Calculations on Sn$_4$C$_3$Ge (Amm2) with r2SCAN yield a ΔE$_f$ of 0.77 eV per atom.

With LDA, we obtain for Ag$_2$Cl$_3$ (R$\bar{3}$c) an electronic density of states near the Fermi level (within about 0.2 eV) of 0.972 states/eV per atom.

With PW91, we obtain for Co2CuIn (P3m1) (on the lattice of Co2CuAl) an electronic density of states near the Fermi level (within about 0.2 eV) of 0.765 states/eV per atom and a maximum local spin moment of 1.675 μ_B.

With PET-MAD-S 1.6 (machine-learned potential), we obtain for In$_4$NPAs$_2$ (P$\bar{4}$2m) (remark: without LO-TO splitting) a top zone-centre optical mode of 424 cm^-1.

Calculations on BAs (P63/mmc) (-3% biaxial strain in the (0001) plane) with LDA yield a cell volume per atom of 16.4 Å3/atom. In experiments on unstrained BAs (F-43m), the volume is 13.63 Å³/atom (diffraction).

With r2SCAN, we obtain for TiMo$_4$Cr$_3$N$_8$ (P3m1) (under 4 GPa pressure) a ΔV/V$_0$ of -1.103 %.

Calculations on EuPtAlGa$_2$ (Imm2) with PBEsol yield an electronic DOS g(E$_F$) of 0.681 states/eV per atom, an electron spin polarization in an energy window around E$_F$ of 41.09 % and a maximum local spin moment of 6.646 μ_B.

Calculations on Sn$_5$ZrMn$_4$O$_{15}$ (Cmm2) with PBE+U yield a cell volume per atom of 13.8 Å3/atom.

With revTPSS, we obtain for TaNbC2 (P4/mmm) a ΔE$_f$ of -0.73 eV per atom.

With PBE+D3(BJ), we obtain for BiSbSe$_2$Cl$_2$ (P2$_1$/m) (remark: doubtful) a harmonic average of the effective mass of holes over crystal directions of 1.182 m_0.

With revPBE, we obtain for body-centered cubic Ag a cell volume per atom of 18.4 Å3/atom. Measurements on Ag (Fm-3m) find a volume of 17.05 Å³/atom (293 K, diffraction).

With PBEsol, we obtain for a sheet of BiNbS2Se2 (+1.5% biaxial strain in its plane) a strain energy of 3.685 meV atom⁻¹ and an average in-plane stress (tensile positive) of 0.994 N/m.

With PBE, we obtain for tetragonal Ir2ZnB2 (#139) ((001)-plane biaxial strain: -2.4%) a relative change in the (001) interplanar spacing of 2.943 %.

With PBE, we obtain for ZrSi$_3$O$_8$ (P2/m) a ΔE$_f$ of -2.67 eV per atom.

Calculations on LaH$_2$F (P6/mmm) (under uniaxial strain of -3% in the [11$\bar{2}$0] direction, other dimensions fixed) with PW91 yield a strain energy of 5.911 meV atom⁻¹ and a stress along the uniaxial loading direction (positive for tension) of -3.381 GPa.

With MACE-MPA-0 (machine-learned potential), we obtain for InBPAs (Pm) (remark: without LO-TO splitting) a top zone-centre optical mode of 438 cm^-1.

Calculations on FePtNi$_6$ (Fm$\bar{3}$m) (biaxially strained by +1% in the (111) plane) with PBE yield a unit cell dimension a of 7.243 Å, a theoretical density of 10.54 g/cm³, an average nearest-neighbor distance of 2.547 Å, a shortest Pt–X distance (X in the first shell) of 2.547 Å, a longest Pt–neighbour distance in the first coordination sphere of 2.575 Å and a relative change in the (111) interplanar spacing of -0.628 %.

Calculations on a sheet of GaSe (+1.6% biaxial strain in its plane) with PBE+D4 (remark: without LO-TO splitting) yield a top zone-centre optical mode of 301 cm^-1.

Calculations on ordered AlP$_{0.2}$As$_{0.8}$ (I$\bar{4}$m2) with LAK yield a ΔE$_f$ of -0.62 eV per atom.

Calculations on Gd$_3$MnGaS$_7$ (P6$_3$) with PBE+U yield a cell volume per atom of 21.4 Å3/atom.

With PBE, we obtain for PdCdSi (Fmmm) (under 1.5 GPa pressure) an electronic density of states near the Fermi level (within about 0.2 eV) of 0.330 states/eV per atom.

Calculations on Ag$_3$Cu$_2$NiSn$_2$ (R3m) with MACE-MPA-0 (machine-learned potential) yield a cell volume per atom of 16.8 Å3/atom.

With PBE+D3(BJ), we obtain for GaB5N4P2 (P3m1) a cell volume per atom of 11.6 Å3/atom.

With MACE-MPA-0 (machine-learned potential), we obtain for WNiGe (P4/nmm) a ΔE$_f$ of 0.02 eV per atom.